Calculated properties

orthorhombic Pa4OsRh3 (Pmm2), Mössbauer signal from 189Os nuclei by r2SCAN → Os quadrupole interaction eQV_zz -20.23 mm/s, main component Vzz of the EFG tensor at Os -28.4 ×10²¹ V/m², EFG asymmetry parameter η at the Os site 0.60
Ag2WO4 (Pnn2), on the r2SCAN structure by G0W0 from HSE06 → computed smallest direct band-gap energy Eg,dir 3.75 eV [experimental value: optical gap 3.22 eV (at an unstated temperature, on a commercial sample)]
monoclinic In6Se7 (P21/m), conduction-band electrons by HSE06 + SOC → maximum PF/τ at 600 K with a Seebeck coefficient of at least 100 μV/K in magnitude 17 ×10¹⁰ W/(m K² s)
CaS(100) on top of FeGa3(001) by r²SCAN+rVV10 → ideal work of separation (W_sep) 0.49 J m-2, shortest nearest-neighbour distance across the interface 2.45 angstrom, dipole potential step across the interface -0.58 eV
monoclinic ZnIn5Ga (C2/c) by r2SCAN → E above hull 84 meV per atom
tetragonal V2CrIrN (P4/mmm) by r²SCAN + SOC → V orbital magnetic moment (spin quantization axis along c) -0.001 μ_B, Cr orbital magnetic moment (spin quantization axis along c) 0.054 μ_B, Ir orbital magnetic moment (spin quantization axis along c) 0.013 μ_B, orbital magnetic moment of iridium with spins along the a axis 0.016 μ_B
orthorhombic IrGaAl (Pnma), Mössbauer signal from 193Ir nuclei by r2SCAN → ΔEQ(Ir) -3.18 mm/s, main component Vzz of the EFG tensor at Ir -20.6 ×10²¹ V/m², EFG asymmetry parameter η at the Ir site 0.05
monoclinic LiP (P21/c), conduction-band electrons by r²SCAN + SOC (remark: The undoped crystal's own electrons and holes change the coefficient by 10 μV/K or more up to 10¹⁸ per cm³ at 900 K, and the second set's often at heavier doping and lower temperature too. Those values hang on the gap, and on giving electrons and holes the same relaxation time. r2SCAN usually makes a gap too narrow. HSE06 gives these bands a gap of 1.49 eV) → maximum PF/τ at 600 K with a Seebeck coefficient of at least 100 μV/K in magnitude 23 ×10¹⁰ W/(m K² s)
monoclinic Mg2MnTcN4 (P2) by r2SCAN → effective density of states in the valence band at 300 K 2.3e+19 cm^-3, splitting between the top valence band and the next same-spin band 0.41 eV, absolute energy difference between the majority- and minority-spin VBMs 0.00 eV
NaLiHgSe2 (C2/m) by r²SCAN+rVV10 → EFG asymmetry parameter η at the Li site 0.15
rhombohedral LaMg2Au2Zn2 (R-3m), Mössbauer signal from 197Au nuclei by r2SCAN → ΔEQ(Au) 2.29 mm/s, main component Vzz of the EFG tensor at Au 21.6 ×10²¹ V/m², EFG asymmetry parameter η at the Au site 0.00
Tl3Bi2CrSe6 (C2/m) by r²SCAN + SOC → μ_orb of Bi (spins ∥ [1 0 −0.23]) -0.006 μ_B, μ_orb of Cr (spins ∥ [1 0 −0.23]) -0.020 μ_B
orthorhombic RbTl2AuO2 (Pnnm), Mössbauer signal from 197Au nuclei by r²SCAN+rVV10 → ΔEQ(Au) -5.17 mm/s, main component Vzz of the EFG tensor at Au -48.6 ×10²¹ V/m², EFG asymmetry parameter η at the Au site 0.15
orthorhombic Ca3Ir2In3 (Pnma), Mössbauer signal from 193Ir nuclei by r2SCAN → ΔEQ(Ir) 2.10 mm/s, main component Vzz of the EFG tensor at Ir 11.8 ×10²¹ V/m², EFG asymmetry parameter η at the Ir site 0.98
monoclinic Ca3NiAu (C2/m), Mössbauer signal from 197Au nuclei by r2SCAN → ΔEQ(Au) -1.50 mm/s, main component Vzz of the EFG tensor at Au -13.7 ×10²¹ V/m², EFG asymmetry parameter η at the Au site 0.45
orthorhombic PtAuInTe3 (Cmcm), Mössbauer signal from 197Au nuclei by r²SCAN+rVV10 → ΔEQ(Au) -1.58 mm/s, main component Vzz of the EFG tensor at Au -14.8 ×10²¹ V/m², EFG asymmetry parameter η at the Au site 0.12